Formula & Space group & Case & Method & Remark & Result & lab value \\
\hline
LaNi$_4$Sn & Cmmm & - & PET-OMat-S (machine-learned potential) & - & formation energy -0.37 eV atom⁻¹ & - \\
α-SrSiO3 & C2/c & - & PBEsol & - & lowest q = 0 optical phonon frequency ν$_{opt}$ (minus sign if imaginary) 85.62 cm^-1 & - \\
RbCs$_2$K$_2$F$_5$ & C2/m & - & r²SCAN0 & - & formation energy referenced to the C2/m phases of RbK$_4$F$_5$ and RbCs$_4$F$_5$ 17.48 meV atom⁻¹ & - \\
niobium disulfide (NbS$_2$) & R$\bar{3}$m & - & r²SCAN+D3(BJ) & without LO-TO splitting & highest phonon wavenumber at q = 0 (without LO–TO splitting) 402 cm^-1 & NbS2 (3-layer polytype, R3m): highest zone-centre phonon 450 cm⁻¹ (Raman spectroscopy) \\
AgH$_4$MoNSe$_4$ & I$\bar{4}$ & - & HSE06+D3 & - & computed band-gap energy 1.57 eV & - \\
VMn$_3$Ga$_2$C$_2$ & P3m1 & - & r2SCAN & - & formation energy -0.30 eV atom⁻¹ & - \\
Mn4SSeTe2 & R3m, no. 160 & - & r2SCAN & - & largest on-site spin moment 4.595 Bohr magnetons & - \\
AgCuGa$_2$Se$_4$ & I$\bar{4}$ & pressure: 6 GPa & HISS & - & lowest q = 0 optical phonon frequency ν$_{opt}$ (minus sign if imaginary) 37.89 cm^-1 & - \\
ordered Cs$_2$Se$_{0.5}$Te$_{0.5}$ & R$\bar{3}$m & - & DD-r²SCANH & - & computed smallest direct gap 3.693 eV & - \\
Al$_3$PAsSb & C222$_1$ & - & PET-OMat-S+D3(BJ) (machine-learned potential) & - & volume per atom 23.7 Å³ per atom & - \\
Ge$_4$Si$_3$C & Pm & - & r2SCAN & - & lowest q = 0 optical phonon frequency ν$_{opt}$ (minus sign if imaginary) 64.67 cm^-1 & - \\
BaMg$_3$Te$_4$ & P6$_3$/mmc & - & r2SCAN & - & lowest q = 0 optical phonon frequency ν$_{opt}$ (minus sign if imaginary) 25.12 cm^-1; direction-averaged optical dielectric constant 7.221; directionally averaged long-wavelength refractive index 2.687 & - \\
NbWMo$_4$ & Cmmm & - & SevenNet-l3i5 (machine-learned potential) & - & lowest q = 0 optical phonon frequency ν$_{opt}$ (minus sign if imaginary) 121.9 cm^-1 & - \\
Ti$_3$MoCuNi & I4/mmm & - & HSE06 & - & computed band-gap energy 0.00 eV & - \\
Rb$_2$ThAu$_2$Se$_4$ & C2/m & - & HSE06 & doubtful: it includes the strain energy of another functional's geometry & formation energy -1.18 eV atom⁻¹ & - \\
B3PAsSb & Cm & - & PBEsol & - & average electron effective mass 0.29 m₀ & - \\